Crystal & Space group & Functional & E_f [eV atom⁻¹] & lab value \\
\hline
LiGa & Fd-3m & PBEsol & -0.33 & formation enthalpy = -69 kJ/mol (by direct reaction calorimetry) \\